Computed values

WC run on hexagonal CsInO₂ (space group P6₃/mmc), at 4 gigapascals finished: conduction-band effective mass = 0.29 mₑ
PBEsol run on La2YLuO6 (space group P3m1), -2.25% biaxial strain in the (0001) plane finished: out-of-plane strain normal to (0001) = 2.620 %
Stillinger-Weber (force field) run on hexagonal zinc sulfide (space group P6₃mc), +4.5% biaxial strain in (0001), no Poisson relaxation finished: strain energy Es = 39.22 meV/atom, direction-averaged in-plane stress σip (positive for tension) = 7.103 GPa
HSE06@PBE run on orthorhombic tridymite (silica) (space group C222₁), +3% uniaxial deformation along [010] finished: calculated minimum direct band gap = 7.380 eV; vs measured: unstrained SiO2 (P42/mnm): optical gap = 8.75 eV (single crystal, 290 K, optical absorption threshold)
PET-OMAD-S+D3(BJ) (machine-learned potential) run on trigonal In₄SeS₃ (space group P3̄m1), (0001) in-plane biaxial strain of +2% finished: strain energy Es = 5.566 meV/atom, direction-averaged in-plane stress σip (positive for tension) = 1.683 GPa
r2SCAN run on trigonal AuAgSn₂ (space group P3m1) finished: V/N = 23 Å3/atom
PBEsol run on orthorhombic In₂GaAl₂Sb₅ (space group Imm2) finished: a-axis lattice constant = 4.453 Å, b-axis length = 22.22 Å, unit-cell parameter c = 6.298 Å, density = 5.128 g/cm³, nearest-neighbor distance averaged over all atoms = 2.691 Å
MACE-MPA-0 (machine-learned potential) run on zinc-blende GaAs (space group F-43m), +2% uniaxial strain along [111] (remark: without LO-TO splitting) finished: ω_max(Γ) = 245 cm⁻¹; vs measured: unstrained GaAs (F-43m): highest zone-centre phonon = 269.1 cm⁻¹ (polycrystal, 295 K, micro-Raman)
PBE run on tetragonal GaBP₂ (space group P4̄m2), at 1.5 gigapascals finished: V/N = 16 Å3/atom
PBEsol run on hexagonal Hf₃C₂ (space group P6₃/mmc), at 1.5 gigapascals finished: D(E) averaged from about 0.2 eV below to about 0.2 eV above EF = 0.262 states/eV per atom
PET-OMat-S (machine-learned potential) run on rhombohedral Ti₂Ni₂AlSb (space group R3m) finished: polycrystalline shear modulus in the Voigt-Reuss-Hill approximation = 72.66 GPa, E_VRH = 180.7 GPa, C11 = 210.7 GPa, C12 = 68.05 GPa, C13 = 71.14 GPa, C33 = 215.3 GPa
PBE run on tetragonal Ba₃Mo₂O₇ (space group I4/mmm), lattice parameters set to Ba₃Zr₂O₇ values finished: calculated electronic band gap = 0.0 eV